Calculated properties

At the DFT (r2SCAN) level, Be2 Co3 P1 in P212121 (NM calculation) shows a formation energy from the elements of -0.27 eV/atom.
At the DFT-PBE level, Nb1 P1 Si1 in P4/nmm shows an elastic shear modulus of 93 GPa and a Young's modulus of elasticity of 235 GPa.
According to DFT (r2SCAN), CaO in Pm-3m has a formation energy from the elements of -2.74 eV/atom. Experimentally, CaO (Fm-3m) has a formation enthalpy of -635.09 kJ/mol, or -3.2911 eV/atom.
At the DFT-PBE level, delafossite NdCuO2 (compare: mixture) (remark: 4f levels left out) shows a V_atom (PBE) of 17.57 Å^3/atom and a ΔEf (PBE) of -2.226 eV/atom. As measured, it has a volume of 16.99 Å³/atom (diffraction).